First-principles data

According to PBEsol, dolomite-type CdMgC$_2$O$_6$ (R$\bar{3}$) (remark: without LO-TO splitting) has an ω$_{max}$(Γ) of 1422 1/cm. According to SevenNet-l3i5 (machine-learned potential), fluorite-type CoSi2 (Fm-3m) (+2% biaxial strain in the (001) plane) has a strain energy E$_s$ of 3.208 meV/atom and a direction-averaged in-plane stress σ$_{ip}$ (positive for tension) of 2.194 GPa. At the PBE level, MgHfHg$_6$ (P$\bar{6}$m2) (uniaxial [0001] strain of -2.25%, laterally clamped) shows a density of states N(E) averaged over approximately E$_F$ ± 0.2 eV of 0.489 states/eV per atom, a strain energy E$_s$ of 3.184 meV/atom and a σ$_{uniaxial}$ (tensile > 0) of -2.190 GPa. At the PBEsol level, KNaI$_2$ (R$\bar{3}$m) ((0001)-plane biaxial strain: -1.5%) shows a calculated direct band gap of 3.698 eV. At the r²SCAN level, B2 AuZn shows a formation enthalpy of -0.2 eV/atom. Measurements on it find a formation enthalpy of -46.1 kJ/mol (298 K). According to Tersoff (force field), Ge2Si3 (R3m) (+2% biaxial strain in the (0001) plane) has a strain energy E$_s$ of 10.33 meV/atom and a direction-averaged in-plane stress σ$_{ip}$ (positive for tension) of 3.820 GPa. According to PBE, cubic Laves phase SrIr$_2$ has a density of states N(E) averaged over approximately E$_F$ ± 0.2 eV of 1.002 states/eV per atom. According to PBE, beta-Sn3N4 (P63/m) (-0.75% uniaxial strain along [11-20]) has a volume of 17 Å³/atom. According to non-SCC DFTB (tight binding), silicon dioxide (Pna2$_1$) has a volume of 14 Å³/atom. Measurements on SiO2 (P3121) find a volume of 12.56 Å³/atom (diffraction). At the PBE level, Cu$_2$GeO$_2$ (C2/c) shows a ⟨d⟩ from the Ge site to its 4 NNs of 2.112 Å. According to PBE, cadmium(II) sulfide (P6$_3$mc) has a hole effective mass (harmonic mean over directions) of 0.307 mₑ. As measured, CdS (phase not stated) has a hole mass of 0.8 m_e (weighted average). According to revTPSS, MoSb (P63/mmc) (remark: doubtful) has a mean magnitude of the group velocity on the Fermi surface of 3.521 10⁵ m/s. According to r²SCAN, YPtAl (P$\bar{6}$2m) (in the YPtIn lattice) has a calculated band gap of 0.0 eV. According to PBE, AgAl (P-6m2) (+2.4% biaxial strain in the (0001) plane) has a volume of 17 Å³/atom. As measured, unstrained AgAl (R-3m) has a volume of 17.18 Å³/atom (diffraction). At the BLYP level, TaVO5 (P2/m) (at 10 GPa) shows a hole effective mass (harmonic mean over directions) of 1.865 mₑ. At the HSE06 level, BeGeN$_2$ (P$\bar{6}$m2) shows a calculated band gap of 0.0 eV. Experimentally, BeGeN2 (Pmc21) has a band gap of 4.9 eV (powder, diffuse reflectance). According to PBE+D3(BJ), Hf$_2$Mo$_2$Se$_5$Te$_3$ (P3m1) has a volume of 23 Å³/atom. At the PBE level, CdZn$_3$S$_4$ (P$\bar{4}$3m) shows a formation enthalpy of -0.8 eV/atom. According to r²SCAN, Sc$_3$In$_2$N$_5$ (R$\bar{3}$m) ((0001)-plane biaxial strain: +1.5%) has a volume of 12 Å³/atom. According to AM05, Ba$_{10}$P$_5$ClBr$_4$ (R$\bar{3}$m) has a hole effective mass (harmonic mean over directions) of 1.771 mₑ. According to PBEsol, tantalum monophosphide (I4$_1$md) (-2.4% [100] uniaxial strain) has a softest optical mode frequency at q = 0 (negative if unstable) of 143.4 1/cm. According to PBEsol, Mg5ZnO6 (Amm2) has a volume of 11 Å³/atom. At the PBE+D3(BJ) level, BiSb$_3$SeTe$_5$ (R3m) shows a volume of 31 Å³/atom. At the HSE06@PBE level, In2SeS (P3m1) (at 1.5 GPa) shows a calculated direct band gap of 1.214 eV. According to GFN1-xTB (tight binding), rutile titania (P4$_2$/mnm) (P = 3 GPa) has a volume of 9 Å³/atom. In the lab, TiO2 (P42/mnm) at ambient pressure shows a volume of 10.39 Å³/atom (300 K, diffraction). At the revTPSS level, Ti$_3$VGe$_4$Si$_4$ (Imm2) shows a density of states N(E) averaged over approximately E$_F$ ± 0.4 eV of 0.645 states/eV per atom. At the PBE+SOC level, GeSi4C (P3m1) shows a density of states N(E) averaged over approximately E$_F$ ± 0.2 eV of 0.051 states/eV per atom. According to PBE, cuprite dicopper oxide ((111)-plane biaxial strain: +1%) has a calculated direct band gap of 0.457 eV. In experiments on unstrained Cu2O (Pn-3m), the band gap is 2.1 eV (298 K). At the PBEsol level, Fe$_3$Co$_4$Pt (Cmmm) (uniaxial [001] strain of +2.4%, laterally clamped) shows a density of states N(E) averaged over approximately E$_F$ ± 0.2 eV of 0.655 states/eV per atom, a spin polarization P close to the Fermi level of -50.52 %, a maximum spin magnetic moment on a single atom of 2.771 μ_B, a strain energy E$_s$ of 6.587 meV/atom and a σ$_{uniaxial}$ (tensile > 0) of 8.221 GPa. According to PET-MAD-S 1.6 (machine-learned potential), In$_3$AlP$_2$N$_2$ (Amm2) has a volume of 19 Å³/atom. At the PBEsol+D3(BJ) level, Cd$_2$HgS$_2$Se (Cm) (remark: without LO-TO splitting) shows an ω$_{max}$(Γ) of 316 1/cm. At the optB88-vdW level, LaPt$_5$ (P6/mmm) (+1.6% [1$\bar{1}$00] uniaxial strain) shows a volume of 19 Å³/atom. When unstrained LaPt5 (P6/mmm) is measured, the volume is 18.42 Å³/atom (diffraction).